First-principles data

| compound | symmetry | case | method | remark | result | expt. |
|---|---|---|---|---|---|---|
| HfZrO4 | Cmmm | - | MACE-MPA-0 (machine-learned potential) | - | relative total energy (P4/mmm phase taken as zero) -40.31 meV/atom | - |
| TiSiC₂ | P3m1 | +2.4% biaxial strain in the (0001) plane | HSE06 | - | calculated minimum direct band gap 1.770 eV | - |
| ScRh | Pm-3m | on the lattice of YRh | PET-OMat-S (machine-learned potential) | - | G_VRH 33.96 GPa; modulus of elasticity (Hill average) 85.51 GPa; single-crystal elastic constant C11 134.7 GPa; single-crystal elastic constant C12 21.35 GPa; single-crystal elastic constant C44 23.79 GPa; Hill-averaged Poisson ratio 0.259 | - |
| HfZrGe₂O₈ | I-4 | +3% biaxial strain in the (001) plane | SevenNet-l3i5+D3(BJ) (machine-learned potential) | - | atomic volume 11 Å³ per atom | - |
| Mg₂GeSnO₆ | Cc | +0.5% biaxial strain in the (100) plane | PBE | - | atomic volume 13 Å³ per atom | - |
| NaYAsBr | R3m | at 4 GPa | LDA | - | softest optical mode frequency at q = 0 (negative if unstable) 98.01 cm-1 | - |
| In₃Ga₃AlSb₇ | R3m | -1% uniaxial strain along [0001] | LAK | - | strain energy per atom 0.921 meV/atom; applied uniaxial stress (σ > 0 for tension) -0.850 GPa | - |
| HfMoWTiO₈ | Pmmm | +2% biaxial strain in the (100) plane | PET-OMat-S (machine-learned potential) | doubtful: it relaxed to a cell whose proportions differ from the given one's by over 8% | atomic volume 12 Å³ per atom | - |
| NbMo2 | P-3m1 | +1.2% biaxial strain in the (0001) plane | PBEsol+SOC | - | N(E) within ~0.2 eV of EF 0.559 states/eV per atom | - |
| Cd2SSe | P-4m2 | -2.4% biaxial strain in the (001) plane | PET-OMAD-S (machine-learned potential) | - | atomic volume 26 Å³ per atom | - |
| In₂GaAlS₆ | R3 | - | SevenNet-l3i5 (machine-learned potential) | without LO-TO splitting | top zone-centre optical mode 341 cm-1 | - |
| MgZn₂O₃ | P3m1 | -1.5% biaxial strain in the (10-10) plane | LDA | - | atomic volume 11 Å³ per atom | - |
| TiWRuCo | P4mm | - | r2SCAN | - | calculated VBM–CBM gap 0.0 eV | - |
| TiTaNbO₆ | C2/m | - | SevenNet-0 (machine-learned potential) | - | atomic volume 12 Å³ per atom | - |
| B1 barium monoxide | - | - | revTPSS | - | conduction-band effective mass 0.47 m_e | BaO (phase not stated): electron mass = 0.86 m_e (500 to 700 K, polaron, Hall mobility) |
| AgAuSn | I4/mmm | -3% uniaxial strain along [110] | MACE-MPA-0 (machine-learned potential) | - | strain energy per atom 4.154 meV/atom; applied uniaxial stress (σ > 0 for tension) -2.156 GPa | - |
| zirconium diselenide | P-3m1 | -2% uniaxial strain along [1-100] | MACE-MPA-0+D3(BJ) (machine-learned potential) | - | atomic volume 24 Å³ per atom | - |
| MoTi3V2N6 | Pmm2 | - | PBEsol | - | formation energy -1.4 eV/atom | - |
| NbWS₃Te | P3m1 | on the lattice of NbVS3Te | PBE+D3(BJ) | - | N(E) within ~0.2 eV of EF 0.468 states/eV per atom | - |
| CaPbSn2O6 | Pmm2 | on the lattice of CaPbZr2O6 | SCAN | - | calculated VBM–CBM gap 1.4 eV | - |
| trisodium vanadate | I-42m | +2.4% biaxial strain in the (001) plane | PBEsol | - | strain perpendicular to the (001) plane -3.313 % | - |
| CsKPtF₆ | F-43m | +3% uniaxial strain along [111], other dimensions held | PW91 | - | calculated minimum direct band gap 2.768 eV | - |
| MgLaLuGe2 | Cmmm | - | r2SCAN | - | N(E) within ~0.2 eV of EF 0.250 states/eV per atom | - |
| gamma-nickel(II) orthosilicate | - | -1.2% biaxial strain in the (111) plane | MACE-MPA-0 (machine-learned potential) | - | atomic volume 10 Å³ per atom | unstrained Ni2SiO4 (Fd-3m): volume = 9.30 Å³/atom (296 K, diffraction) |